crystal & space group & case & method & atomic volume [Å3/atom] & measured \\
\hline
Au$_{4}$CuSi & P4/mmm & - & DFT-PBEsol & 17.3 & - \\
Lu$_{2}$SiSe & P4/mmm & - & DFT-r2SCAN & 22.6 & - \\
AgSnBi & F$\bar{4}$3m & - & TM & 26.5 & - \\
barium zirconium selenide & Cmmm & - & DFT-PBEsol & 27.9 & - \\
In$_{2}$PbBr$_{2}$I$_{2}$ & C2/m & - & DFT-PBEsol & 36.7 & - \\
Pd$_{2}$AgAu & P2/m & - & DFT-HSE06 & 16.2 & - \\
BaCu$_{2}$O$_{2}$ & I4$_{1}$/amd & under an applied pressure of 3 GPa & DFT-PBEsol & 15.4 & BaCu2O2 (I41/amd) at ambient pressure: volume = 16.48 Å³/atom (diffraction) \\
ordered Al$_{0.5}$In$_{0.5}$Te & P4/mmm & - & LAK & 29.3 & - \\
Zn$_{2}$SnSiP$_{4}$ & I$\bar{4}$ & - & DFT-PBEsol & 20.4 & - \\
AlScIn$_{2}$N$_{4}$ & Cmmm & - & TM & 11.4 & - \\
MgRuZn & Imma & - & optB86b-vdW & 15.7 & - \\
Ba$_{3}$NbSn$_{2}$O$_{9}$ & P$\bar{3}$m1 & - & DFT-PBEsol & 14.5 & - \\
ordered Mg$_{0.5}$Zn$_{0.5}$O & P$\bar{4}$m2 & +1% strain applied along the [001] axis & BLYP & 12.8 & - \\
Sn$_{5}$Si$_{2}$C & P3m1 & - & LAK & 27.7 & - \\
MgZn2SeTeS & No. 8 & - & DFT-r2SCAN & 24.7 & - \\
Hf$_{2}$Zr$_{4}$Ni$_{3}$Ru$_{3}$ & I4/mmm & - & DFT-PBEsol & 16.4 & - \\
Cs$_{2}$K$_{2}$BeAs$_{2}$ & R$\bar{3}$m & - & TM & 37.9 & - \\
VZn$_{2}$Ga & C2/m & - & DFT-HSE06 & 13.9 & - \\
ordered Cd$_{0.8}$Zn$_{0.2}$S & I$\bar{4}$m2 & - & r²SCAN+SOC & 24.1 & - \\
CaLaPd$_{2}$As$_{2}$ & P$\bar{3}$m1 & +1.2% strain applied along the [11$\bar{2}$0] axis & PET-OMat-S (machine-learned potential) & 22.3 & - \\
ScZnIn2 & P4/mmm & - & DFT-PBEsol & 19.7 & - \\
CuZr$_{2}$ & C2/m & - & DFT-r2SCAN & 19.5 & CuZr2 (I4/mmm): volume = 19.33 Å³/atom (diffraction) \\
thortveitite (scandium disilicate) & - & -1.5% (100) biaxial strain & DFT-PBEsol & 11.3 & unstrained Sc2Si2O7 (C2/m): volume = 11.47 Å³/atom (diffraction) \\
BaLaAu$_{2}$Zn$_{2}$ & P$\bar{3}$m1 & - & PET-OMAD-S (machine-learned potential) & 24.7 & - \\